First-principles data

Measurements on YIn3 (Pm-3m) find a volume of 24.33 Å³/atom (diffraction). We ran GGA-PBEsol on L12 YIn$_3$ and found that its volume is 24 Å³ per atom.
When Sc2GeSiO7 [Cm] (-1.6% biaxial strain in the (001) plane) is calculated with rigid-ion Morse (force field), the energy relative to the unstrained cell is 4.173 meV/atom and the mean in-plane stress, positive in tension is -3.510 GPa.
When hexagonal ordered Si$_{0.5}$Sn$_{0.5}$ [P$\bar{6}$m2] is calculated with GGA-PBEsol, the volume is 27 Å³ per atom.
Experiment gives IrTe2 (C2/m) a = 19.945, b = 3.996, c = 5.313 Å (powder XRD, on the paper's own axes). Experiment gives unstrained IrTe2 (P-3m1) a density of 10.3 g/cm³ (X-ray density). When monoclinic iridium ditelluride [C2/m] (-1% (001) biaxial strain) is calculated with r²SCAN, the lattice constant a is 19.86 Å, the lattice constant b is 3.989 Å, the lattice constant c is 5.464 Å, the density is 10.30 g/cm³, the mean distance to the nearest neighbour is 2.630 Å and the shortest distance from Te to its first shell of neighbours is 2.600 Å.
Experimentally, AgBr (Fm-3m) at ambient pressure has a volume of 24.04 Å³/atom (diffraction). We ran GFN1-xTB (tight binding) on rocksalt silver monobromide [Fm$\bar{3}$m] (under 1.5 GPa) and found that its volume is 24 Å³ per atom.
When trigonal In$_2$CO [P3m1] is calculated with GGA-PBE, the density of states within about 0.2 eV of the Fermi level is 0.194 states/eV per atom, the mean Fermi velocity is 4.120 10⁵ m/s, the shear modulus (Hill average) is 33.77 GPa, the Young's modulus (Hill average) is 90.67 GPa, the elastic constant C11 is 152.2 GPa and the elastic constant C12 is 94.29 GPa.
We ran GW (G₀W₀@LDA) on HfZrO4 [P-4m2] (at 20 GPa) and found that its theoretical smallest direct gap is 6.266 eV.
When orthorhombic IrCu$_3$Al$_8$ [C222] (-3% (010) biaxial strain) is calculated with GGA-PBE, the density of states within about 0.4 eV of the Fermi level is 0.359 states/eV per atom and the mean in-plane stress, positive in tension is -7.322 GPa.
In experiments on CdS (P63mc), the volume is 25.12 Å³/atom (diffraction). When wurtzite cadmium monosulfide [P6$_3$mc] is calculated with revPBE+D3(BJ), the volume is 25 Å³ per atom.
We ran GGA-PBEsol on orthorhombic ordered In$_{0.2}$Ga$_{0.4}$Al$_{0.4}$Sb [Imm2] (under 6 GPa) and found that its longest distance from Al to its first shell of neighbours is 2.593 Å and its change in volume is -9.075 %.
We ran PBE+D3(BJ)-ATM on ScInN2 [P4/mmm] (+1% uniaxial strain along [001]) and found that its lowest optical phonon at the zone centre (negative if imaginary) is 150.2 cm⁻¹.
In experiments on unstrained SiC (51-layer polytype, R3m), the volume is 10.34 Å³/atom (diffraction). When 51R-SiC [R3m] (+0.8% biaxial strain in the (0001) plane) is calculated with GGA-PBE, the volume is 11 Å³ per atom.
When a two-dimensional structure of ordered Cd$_{0.5}$Hg$_{0.5}$Cl$_2$ is calculated with GGA-PBE, the lattice constant a is 3.938 Å, the lattice constant b is 6.841 Å, the mean distance to the nearest neighbour is 2.686 Å and the height between the outermost atoms is 2.920 Å.
In the lab, MgO (Fm-3m) shows a highest zone-centre phonon of 396.5 cm⁻¹ (rocksalt, single crystal, 295 K, infrared reflectance). We ran r2SCAN+D3(BJ)-ATM on magnesium monoxide (remark: without LO-TO splitting) and found that its top optical phonon is 408 cm⁻¹.
When a two-dimensional structure of InSc$_3$SeTe$_5$ is calculated with PET-OMAD-S (machine-learned potential), the energy of formation is -0.9 eV per atom.
We ran rigid-ion Morse (force field) on monoclinic ZrSi$_3$O$_8$ [P2/m] and found that its volume is 9 Å³ per atom.